GGA-PBEsol gives HCl in P63mc an average volume per atom of 20.8 Å3/atom. Measurements on HCl (Cmc21) find a volume of 19.77 Å³/atom (diffraction). r²SCAN gives KAlS2 (potassium aluminum sulfide) in Ama2, No. 40 (remark: doubtful) a hole effective mass (harmonic mean over directions) of 2.218 m0. AFQMC gives iodine monobromide in Cmcm, No. 63 a crystal binding energy relative to isolated atoms of 1.422 eV atom⁻¹. HSE predicts that ordered PbS0.25Se0.5Te0.25 in R3m, No. 160 (P = 2 GPa) has an a-axis lattice constant of 4.333 Å, a c lattice constant of 42.46 Å, a crystal density of 8.272 g/cm3, a mean NN distance of 3.037 Å, a minimum distance from S to its nearest neighbors of 2.974 Å and a longest S–X distance (X = first-shell neighbor) of 2.979 Å. HSE predicts that intermetallic Ti2NbV2Fe in C2/m, No. 12 (-4.5% (100) biaxial strain, out-of-plane dimension fixed) has a strain energy of 88.44 meV per atom and an avg. in-plane stress (+ = tension) of -23.37 GPa. MACE-MPA-0 (machine-learned potential) gives scandium disilicide in Cmcm, No. 63 (remark: without LO-TO splitting) a highest optical phonon frequency at Γ of 399 cm-1. HSE gives NaBC in P63/mmc a theoretical direct gap E_g,dir of 1.996 eV and a median optical transition energy E_med of 4.422 eV. GGA-PBEsol predicts that V6NiPt in Pm-3 has an average volume per atom of 12.9 Å3/atom.